{"compound": "Zr2FeCo3 intermetallic", "space_group": "#166", "method": "EAM (force field)", "average volume per atom [Å^3/atom]": 13.8}
{"compound": "YAlSe3 (yttrium aluminum selenide)", "space_group": "#155", "method": "MACE-MPA-0+D3(BJ) (machine-learned potential)", "average volume per atom [Å^3/atom]": 24.0}
{"compound": "MgMn2O4 (magnesium manganese oxide)", "space_group": "#70", "method": "SevenNet-l3i5 (machine-learned potential)", "remark": "doubtful", "average volume per atom [Å^3/atom]": 11.4, "experiment": "MgMn2O4 (I41/amd): volume = 10.88 Å³/atom (diffraction)"}
{"compound": "ordered Ta1.5Nb0.5O5", "space_group": "#38", "method": "CHGNet 0.3.0 (machine-learned potential)", "average volume per atom [Å^3/atom]": 18.0}
{"compound": "HfGe", "space_group": "Fm-3m", "method": "TPSS", "average volume per atom [Å^3/atom]": 19.4}
{"compound": "H2NiO2", "space_group": "P-3m1", "method": "LDA+U", "average volume per atom [Å^3/atom]": 7.0, "experiment": "volume = 7.80 Å³/atom (293 K, diffraction)"}
{"compound": "BiCl3 (bismuth chloride)", "space_group": "#221", "system": "-2% biaxial strain in the (001) plane", "method": "PBE", "average volume per atom [Å^3/atom]": 38.6, "experiment": "unstrained BiCl3 (Pna21): volume = 27.58 Å³/atom (diffraction)"}
{"compound": "KScHf2Se6 (potassium scandium hafnium selenide)", "space_group": "#38", "method": "PET-OMat-S (machine-learned potential)", "average volume per atom [Å^3/atom]": 28.9}
{"compound": "TiAl intermetallic", "space_group": "#187", "system": "at 12 GPa", "method": "AM05", "average volume per atom [Å^3/atom]": 14.8}
{"compound": "VRh3", "space_group": "Pm-3m", "method": "r2SCAN", "average volume per atom [Å^3/atom]": 13.4, "experiment": "volume = 13.66 Å³/atom (diffraction)"}
{"compound": "WCu intermetallic", "space_group": "#166", "system": "-1.5% biaxial strain in the (0001) plane", "method": "EAM (force field)", "average volume per atom [Å^3/atom]": 14.8}
{"compound": "ScSn3Si4 (scandium tin silicide)", "space_group": "#221", "system": "+1.5% biaxial strain in the (001) plane", "method": "PET-OMat-S (machine-learned potential)", "average volume per atom [Å^3/atom]": 22.8}
{"compound": "WMoS3Se", "space_group": "P3m1", "method": "LDA", "average volume per atom [Å^3/atom]": 17.7}
{"compound": "Al2TaVO8 (aluminum tantalum vanadium oxide)", "space_group": "#8", "method": "PET-OMat-S (machine-learned potential)", "average volume per atom [Å^3/atom]": 11.6}
{"compound": "orthorhombic GdScO3", "method": "rigid-ion Morse (force field)", "average volume per atom [Å^3/atom]": 12.7, "experiment": "volume = 12.47 Å³/atom (diffraction)"}
{"compound": "ordered Hf0.5Zr0.5S2", "space_group": "#10", "system": "-2% biaxial strain in the (100) plane", "method": "PBE+D3(BJ)", "average volume per atom [Å^3/atom]": 21.0}
{"compound": "Sr2PdTeO6", "space_group": "I4/m", "method": "PBEsol", "average volume per atom [Å^3/atom]": 13.3}
{"compound": "GaAl7P8", "space_group": "Pm", "method": "GFN1-xTB (tight binding)", "average volume per atom [Å^3/atom]": 21.6}
{"compound": "CoPt2NiGe4", "space_group": "Pm", "method": "SevenNet-l3i5 (machine-learned potential)", "average volume per atom [Å^3/atom]": 15.1}
{"compound": "MnGaF5 (manganese gallium fluoride)", "space_group": "#63", "method": "PBE+U", "average volume per atom [Å^3/atom]": 13.6}
{"compound": "AlB2-type VB2", "space_group": "#191", "method": "PET-OMat-S (machine-learned potential)", "average volume per atom [Å^3/atom]": 7.9, "experiment": "volume = 7.93 Å³/atom (295 K, diffraction)"}
{"compound": "ZnSnN2 (zinc tin nitride)", "space_group": "#156", "method": "LDA", "average volume per atom [Å^3/atom]": 13.2}
{"compound": "TaN", "space_group": "P63/mmc", "system": "-1% biaxial strain in the (11-20) plane", "method": "PBE", "average volume per atom [Å^3/atom]": 10.6, "experiment": "unstrained TaN (P63/mmc): volume = 9.89 Å³/atom (diffraction)"}
{"compound": "LaBiFe2O6 (lanthanum bismuth iron oxide)", "space_group": "#146", "system": "-1.5% biaxial strain in the (11-20) plane", "method": "PBE", "average volume per atom [Å^3/atom]": 12.3}